{"compound": "AlIn2P3", "space_group": "P3m1", "system": "(11-20) surface plane, 8.1 Å slab", "method": "GGA-PBEsol", "calculated bandgap energy [eV]": 1.34}
{"compound": "ScGaInN3", "space_group": "Pm", "method": "GGA-PBEsol", "mean atomic volume [Å3/atom]": 11.3}
{"compound": "CoB", "space_group": "Pnma", "system": "(001) surface, 7.8 Å film", "method": "r²SCAN", "N(E_F) [states/eV per atom]": 0.534}
{"compound": "Ru2N", "space_group": "R-3m", "system": "(11-20) surface plane, 5.5 Å slab", "method": "GGA-PBE", "WF [eV]": 5.56}
{"compound": "theta-Al2O3", "space_group": "C2/m", "system": "(100) surface, 5.7 Å film", "method": "WC", "conduction band minimum below the vacuum level [eV]": 2.95, "lab value": "Al2O3 (phase not stated): electron affinity = 1.92 eV"}
{"compound": "tetragonal LaC2", "system": "(001) surface plane, 13.1 Å slab", "method": "PBE+D3(BJ)", "WF [eV]": 4.01}
{"compound": "MgO", "system": "(110)-oriented slab, around 14 angstroms thick, outermost magnesium swapped out for nickel", "method": "GGA-PBE", "WF [eV]": 5.54}
{"compound": "TaAlO4", "space_group": "C2/m", "method": "SevenNet-0 (machine-learned potential)", "mean atomic volume [Å3/atom]": 12.1, "lab value": "volume = 11.73 Å³/atom (diffraction)"}
{"compound": "TiHfN2", "space_group": "P4/nmm", "system": "(100) surface plane, 6.3 Å slab", "method": "GGA-PBEsol", "remark": "doubtful: it includes the strain energy of another functional's geometry", "γ_surf [J/m^2]": 3.07}
{"compound": "TiHfSi2", "space_group": "Pmn2_1", "system": "(100) surface plane, 3.7 Å slab", "method": "vdW-DF-cx", "remark": "doubtful: it includes the strain energy of another functional's geometry", "γ_surf [J/m^2]": 2.32}
{"compound": "ScN", "system": "(001) film, about 11 Å thick", "method": "LAK", "ionization potential [eV]": 3.82}
{"compound": "Nb5TaN6", "space_group": "P-6", "method": "GGA-PBEsol", "density ρ [g/cc]": 9.023, "mean nearest-neighbour distance [Å]": 2.072, "length of lattice vector a [Å]": 5.182, "lattice parameter c [Å]": 5.772, "average bond length from Ta to its 3 closest atoms [Å]": 2.147, "average bond length from Nb to its 3 closest atoms [Å]": 2.105}
{"compound": "hcp Al", "system": "(10-10) surface plane, 19.7 Å slab", "method": "WC", "remark": "doubtful: it includes the strain energy of another functional's geometry", "γ_surf [J/m^2]": 0.90, "lab value": "Al (fcc, Fm-3m): mean surface energy = 1.169 J/m² (polycrystal, ultrasonic measurement)"}
{"compound": "TiCs2Cl4Br2", "space_group": "Imm2", "system": "(110) surface plane, 18.0 Å slab", "method": "revTPSS", "ionization potential [eV]": 6.17}
{"compound": "Sn2Si3C4Ge", "space_group": "P3m1", "system": "(11-20) surface plane, 5.2 Å slab", "method": "revPBE", "density of states N(E) averaged over approximately E_F ± 0.2 eV [states/eV per atom]": 0.267}
{"compound": "alpha-Mg3Bi2", "space_group": "P-3m1", "system": "Ag substituting for Mg (6-fold site), 1 in 18", "method": "PET-MAD-S 1.6 (machine-learned potential)", "substitution energy [eV]": 1.31}
{"compound": "chromatite (CrCaO4)", "method": "r2SCAN0", "calculated largest energy gap near the Fermi level [eV]": 4.596, "calculated energy gap between occupied and unoccupied states [eV]": 4.596}
{"compound": "GaAl2La3O9", "space_group": "P-3m1", "system": "neutral missing La atom (site 1 of 2), vs. pure elements, 45 atoms/cell", "method": "PW91", "remark": "doubtful: it includes the strain energy of another functional's geometry", "formation enthalpy [eV]": 11.50}
{"compound": "AlIn3Sb4", "space_group": "Pmm2", "method": "MACE-MPA-0 (machine-learned potential)", "formation enthalpy [eV atom⁻¹]": -0.13}
{"compound": "Ti2ZrHfO8", "space_group": "I-4m2", "system": "(100) surface plane, 3.4 Å slab", "method": "GGA-PBE", "γ_surf [J/m^2]": 0.76}
{"compound": "AgKBr2", "space_group": "P-3m1", "method": "PBE+D3", "remark": "doubtful: it includes the strain energy of another functional's geometry", "formation enthalpy [eV atom⁻¹]": -1.15}
{"compound": "AlGa4InAs6", "space_group": "P3m1", "system": "neutral missing As atom (site 1 of 6), 36-site supercell", "method": "DFT-LDA", "remark": "doubtful", "net spin magnetic moment per cell [μ_B]": 0.245, "maximum local spin moment [μ_B]": 0.046}
{"compound": "cubic perovskite RbZnF3", "space_group": "Pm-3m", "system": "neutral Zn vacancy, 35-atom cell", "method": "r²SCAN", "average outward relaxation of the first-neighbor shell around the defect [Å]": 0.272, "displacement d_max of the most displaced host atom [Å]": 0.275}
{"compound": "Cu2AlGaO4", "space_group": "P-3m1", "system": "neutral Al vacancy, 32-atom cell, from the pure elements", "method": "SevenNet-l3i5+D3(BJ) (machine-learned potential)", "formation enthalpy [eV]": 9.59}
{"compound": "SrF2", "space_group": "Pnma", "system": "(001) surface plane, 3.7 Å slab", "method": "DFT-LDA", "ionization potential [eV]": 8.44, "lab value": "SrF2 (Fm-3m): ionisation energy = 10.96 eV (printed as work function, counted from valence band top)"}
{"compound": "TiH2", "system": "(111)-oriented slab, around 8 angstroms thick, outermost hydrogen swapped out for iodine", "method": "GGA-PBE", "WF [eV]": 2.84}
{"compound": "ScGeBiTe4", "system": "neutral Bi-on-Sc antisite in a sheet, 28-atom cell, from the pure elements", "method": "MACE-MPA-0 (machine-learned potential)", "formation enthalpy [eV]": 2.39}
{"compound": "W2MoS3Se3", "system": "sheet", "method": "PBE0@PBE", "remark": "doubtful", "ionization potential [eV]": 5.90}
{"compound": "Li8Se3SO16", "space_group": "P1", "method": "SevenNet-0 (machine-learned potential)", "mean atomic volume [Å3/atom]": 13.3}
{"compound": "BaZrS3", "space_group": "P3m1", "system": "(11-20) surface, 4.5 Å film", "method": "HSE06@PBE", "ionization potential [eV]": 6.05}
{"compound": "SnZrBa2P2Cl2", "system": "2D form", "method": "GGA-PBE", "remark": "doubtful", "ionization potential [eV]": 3.53}
{"compound": "CoNiB2", "space_group": "Amm2", "system": "(010) surface, 4.4 Å film", "method": "GGA-PBE", "density of states N(E) averaged over approximately E_F ± 0.2 eV [states/eV per atom]": 0.693}